DFT results

Q: What does PET-OMAD-S (machine-learned potential) give for Mg2ScPd2 (C2/m) (-0.8% uniaxial strain along [001]) (remark: without LO-TO splitting)?
A: The maximum zone-center phonon frequency (no LO-TO splitting) is 279 cm⁻¹.

Task: estimate the WC result for zinc-blende BeSe (F-43m) (+1.12% shear strain between [001] and [110]).
Answer: energy relative to the unstrained structure 0.441 meV/atom and shear stress component 0.741 GPa

Q: What does PBEsol give for SnPd2Ti (P4/mmm)?
A: The elastic stiffness coefficient c13 is 116.1 GPa, the elastic stiffness coefficient c33 is 179.0 GPa, the elastic stiffness coefficient c44 is 42.77 GPa, the directionally averaged bare plasma frequency is 4.181 eV, the intraband plasma energy for polarisation parallel to the basal plane is 4.738 eV and the ħω_p,c is 2.749 eV.

Q: What does rSCAN give for IrTaGe (P-6m2) (remark: doubtful)?
A: The average electron speed at the Fermi level is 4.962 10⁵ m/s.

Task: estimate the MACE-MPA-0 (machine-learned potential) result for ZnHg2Mg2S5 (R3m) ((11-20) in-plane biaxial strain of -2.25%, no out-of-plane cell relaxation).
Answer: min. optical phonon freq. at Γ (imag. as negative) 18.93 cm⁻¹

Q: What does SCAN give for Al2AgZr (P4/mmm) (lattice fixed to that of ZrCuAl2)?
A: The near-Fermi-level density of states (DOS, window half-width ≈ 0.2 eV) is 0.379 states/eV per atom and the average electron speed at the Fermi level is 6.068 10⁵ m/s.

Q: What does r2SCAN give for PtIr2 (Immm)?
A: The density ρ is 22.05 g cm⁻³, the nearest-neighbor distance averaged over all atoms is 2.713 angstrom, the lattice constant a is 2.753 angstrom, the unit-cell edge length b is 3.861 angstrom, the unit-cell edge length c is 8.211 angstrom and the mean distance d_avg of the 12 nearest atoms from the Pt site is 2.744 angstrom.

Task: estimate the HISS result for TlOsOCl4 (C2/m) ((100) in-plane biaxial strain of +3%, no out-of-plane cell relaxation).
Answer: calculated electronic band gap 0.0 eV

Task: estimate the PET-OMat-S (machine-learned potential) result for AgCuCa10 (I4/mmm) (biaxial ε∥ = -1.2%, (110) plane).
Answer: min. optical phonon freq. at Γ (imag. as negative) 47.70 cm⁻¹

Task: estimate the BEEF-vdW result for SnSi5 (I-4m2) (at 1.5 GPa).
Answer: calculated electronic band gap 0.4 eV

Task: estimate the HISS result for AlMoTi2N2 (Imm2) (at 16 GPa).
Answer: mean atomic volume 11 Å^3/atom

Q: What does r2SCAN give for CuFr5O2Se (P4/mmm)?
A: The density ρ is 6.145 g cm⁻³, the nearest-neighbor distance averaged over all atoms is 2.723 angstrom, the lattice constant a is 6.032 angstrom, the unit-cell edge length c is 9.578 angstrom and the mean distance d_avg of the 12 nearest atoms from the Se site is 4.058 angstrom.

Q: What does LDA give for AlIn3PSb3 (P3m1)?
A: The near-Fermi-level density of states (DOS, window half-width ≈ 0.2 eV) is 0.060 states/eV per atom.

Q: What does v2-sregTM give for HgAg2GeS4 (I-42m)?
A: The harmonic mean of the directional hole effective masses is 0.242 mₑ.

Q: What does HSE06 give for Ca2Sb (P4/nmm)?
A: The calculated electronic band gap is 0.0 eV.

Q: What does GW (G0W0@r2SCAN) give for AlGaMgSeSTe2 (P1) ((010) in-plane biaxial strain of +1.5%, no out-of-plane cell relaxation)?
A: The calculated lowest direct bandgap is 3.241 eV.

Task: estimate the PBEsol result for ZnLaSi (I-4m2).
Answer: ΔEf -0.6 eV/atom

Task: estimate the PBEsol result for Zn3AuPd2 (P4/mmm) (at 10 GPa).
Answer: calculated electronic band gap 0.0 eV

Q: What does LDA (VWN) give for ZnMg2N2 (I4/mmm) (at 8 GPa)?
A: The calculated electronic band gap is 0.2 eV.

Q: What does r2SCAN give for SrPbSn2O6 (R3) (+1.6% uniaxial strain along [0001], other dimensions held)?
A: The min. optical phonon freq. at Γ (imag. as negative) is 91.68 cm⁻¹, the orientationally averaged electronic relative permittivity εr,∞ is 4.231, the long-wavelength index of refraction (isotropic average) is 2.057 and the double refraction (ne − no) is -0.037.

Q: What does r2SCAN give for YWN3 (R3c) (-3% uniaxial strain along [11-20], other dimensions held)?
A: The nearest-neighbor distance averaged over all atoms is 1.957 angstrom, the d_min(W–first shell) is 1.859 angstrom and the longest W–neighbour distance in the first coordination sphere is 1.876 angstrom.

Task: estimate the vdW-DF3-opt2 result for Pb2ZrS5Se (P3m1).
Answer: mean atomic volume 24 Å^3/atom

Task: estimate the PBEsol result for full-Heusler SnRu2Ti.
Answer: min. optical phonon freq. at Γ (imag. as negative) 212.1 cm⁻¹

Q: What does PBEsol give for Al2Cu2Se3S (C2) (remark: doubtful)?
A: The orientationally averaged electronic relative permittivity εr,∞ is 7.957 and the long-wavelength index of refraction (isotropic average) is 2.821.

Task: estimate the LDA result for PbTa2 (I4/mmm) (remark: without LO-TO splitting).
Answer: maximum zone-center phonon frequency (no LO-TO splitting) 166 cm⁻¹

Q: What does MACE-MPA-0 (machine-learned potential) give for Ga2SrO4 (Pnma)?
A: The mean atomic volume is 11 Å^3/atom.
Experimentally, Ga2SrO4 (P21/c) has a volume of 14.42 Å³/atom (diffraction).

Q: What does HSE06 give for Cd2TlLiF4Cl2 (I4mm) (at 1 GPa)?
A: The mean atomic volume is 20 Å^3/atom.

Task: estimate the r2SCAN result for PbSi4C5 (R3m) (remark: without LO-TO splitting).
Answer: maximum zone-center phonon frequency (no LO-TO splitting) 944 cm⁻¹

Q: What does PBEsol give for Hg4Mg2SeS5 (Cm) (remark: doubtful: it relaxed to a cell whose proportions differ from the given one's by over 8%)?
A: The aggregate compressional wave velocity VP is 3.598 km s⁻¹, the speed of sound (shear waves, polycrystal) is 1.623 km s⁻¹ and the Debye temperature from elastic constants is 186.6 K.

Q: What does LDA give for Zn3Sc (Pm-3m) (remark: doubtful: it includes the strain energy of another functional's geometry)?
A: The ΔEf is -0.2 eV/atom.

Task: estimate the r2SCAN+D3(BJ) result for Au2BrI (P42cm).
Answer: lattice constant a 4.243 angstrom, unit-cell edge length c 13.29 angstrom, density ρ 8.343 g cm⁻³ and nearest-neighbor distance averaged over all atoms 2.524 angstrom

Task: estimate the PBEsol result for AlCsC2S6 (R-3) (remark: doubtful).
Answer: electron band mass 0.70 mₑ